| Crystal | Symmetry | System | lab value | Theory | Remark | Result |
|---|---|---|---|---|---|---|
| Mn3NCl3 | Pm-3m | at the lattice parameters of Mg3NCl3 | - | DFT-PBEsol | - | average nearest-neighbor distance ⟨dNN⟩ 2.436 Å; average distance from the Mn site to its 6 nearest neighbors 2.436 Å |
| Mn3MgLi2O8 | R-3m | (0001) in-plane biaxial strain of -2.4% | Mn3MgLi2O8 (P4332): net moment = 0.643 μB/atom (roughly, at 1.8 K, by magnetisation measurements, on a polycrystal) | LAK | - | total magnetic moment per atom 0.64 μ_B/atom |
| Se | Pmma | (001) in-plane biaxial strain of -1.5% | - | DFT (LDA) | - | DOS within ~0.2 eV of EF 0.426 states/eV per atom; average electron speed at the Fermi level 10.26 10⁵ m/s |
| SnGaCu | I4mm | - | - | DFT-PBE | - | formation energy per atom 0.12 eV/atom |
| ordered Hf0.5Zr0.5O2 | P21/m | (001) in-plane biaxial strain of +1.6% | - | PET-OMat-S+D3(BJ) (machine-learned potential) | - | volume 11.4 Å³/atom |
| MgRuP2 | R3m | - | - | DFT-PBE | - | volume 20.8 Å³/atom |
| Sc2In3Al3N8 | Cmm2 | - | - | DFT (LDA) | - | wavenumber of the lowest-lying optical phonon at the Brillouin zone centre (negative if imaginary) 96.39 cm⁻¹ |
| AgKH2O2 | Amm2 | - | - | WC | doubtful: it includes the strain energy of another functional's geometry | formation energy per atom -0.88 eV/atom |
| Al2CuRh | P4mm | - | - | MACE-MPA-0 (machine-learned potential) | without LO-TO splitting | top zone-centre optical mode 270 cm⁻¹ |
| OsCrW2O12 | Imm2 | - | - | BLYP | - | theoretical energy band gap 0.00 eV |
| 1T-HfSe2 | - | - | smallest direct gap = 2.02 eV (1T, reflectivity) | WC | - | theoretical minimum vertical band gap 1.307 eV |
| Zn2VSc | P4/mmm | shear strain of +1.2% between the [100] and [001] directions | - | MACE-MPA-0 (machine-learned potential) | - | E(ε) − E(0) 0.509 meV/atom; shear component of the stress tensor 0.834 GPa |